Computed values

OsMn5 (#38); r2SCAN+rVV10; volume per atom: 11.0 Å³/atom
Ni5CoSi3 (#119); PET-OMat-S (machine-learned potential); volume per atom: 12.4 Å³/atom
strontium orthoplumbate (Sr2PbO4) (#14); HSE06; volume per atom: 17.2 Å³/atom [expt.: Sr2PbO4 (Pbam): volume 15.47 Å³/atom (diffraction)]
cubic germanium(II) telluride (#225), at 8 gigapascals; r2SCAN+SOC; volume per atom: 23.7 Å³/atom [expt.: GeTe (Fm-3m) at ambient pressure: volume 27.27 Å³/atom (diffraction)]
CeY2In3 (P4/mmm); PBEsol+U; volume per atom: 25.6 Å³/atom
Ba4SbTe2I (#3); PET-OMat-S (machine-learned potential); volume per atom: 45.4 Å³/atom
rock salt yttrium monoselenide (#225); SCAN; volume per atom: 23.8 Å³/atom [expt.: volume 23.76 Å³/atom (diffraction)]
C16H4Cl4N4 (#2), at 2 gigapascals; r2SCAN+D3(BJ); volume per atom: 11.2 Å³/atom [expt.: C16H4Cl4N4 (P-1) at ambient pressure: volume 12.89 Å³/atom (296 K, diffraction)]
InGa2As2Sb (#156); PET-OMAD-S (machine-learned potential); volume per atom: 26.5 Å³/atom
Na2CoF6 (Fm-3m); CHGNet 0.3.0 (machine-learned potential); volume per atom: 12.8 Å³/atom
Ni9Fe2Si (#123); rVV10; volume per atom: 11.2 Å³/atom
Pd3Ru (#221); TM; volume per atom: 14.4 Å³/atom
MgCd2Zn6 (C2/m); r2SCAN; volume per atom: 17.0 Å³/atom
InSc3O (#221), uniaxial strain ε = +0.5% along [111]; SevenNet-0 (machine-learned potential); volume per atom: 17.6 Å³/atom
Al6Ni5 (#71); HSE06; volume per atom: 12.5 Å³/atom
Mg6GeO8 (#225); MACE-MPA-0 (machine-learned potential); volume per atom: 10.2 Å³/atom
InCuCoSb (#10); PBEsol; volume per atom: 17.2 Å³/atom
PbTlI2Br (#47), at 2 gigapascals; PBEsol; volume per atom: 37.2 Å³/atom
InCaF6 (#225), (001) in-plane biaxial strain of -1.5%; PBEsol; volume per atom: 19.4 Å³/atom
LiNbO2 (P63/mmc); PET-OMAD-S (machine-learned potential); volume per atom: 9.4 Å³/atom [expt.: volume 9.66 Å³/atom (diffraction)]
SnGeCSi5 (#16), uniaxial strain ε = +3% along [001]; PET-MAD-S 1.6 (machine-learned potential); volume per atom: 19.1 Å³/atom
WRu2Zn (P4/mmm); PBEsol; volume per atom: 13.9 Å³/atom
Mg3ZnSe3Te (Pm); r2SCAN; volume per atom: 27.0 Å³/atom
AuCl3 (P21/c), at 0.5 GPa; r2SCAN+D3(BJ); volume per atom: 25.0 Å³/atom [expt.: AuCl3 (P21/c) at ambient pressure: volume 26.81 Å³/atom (diffraction)]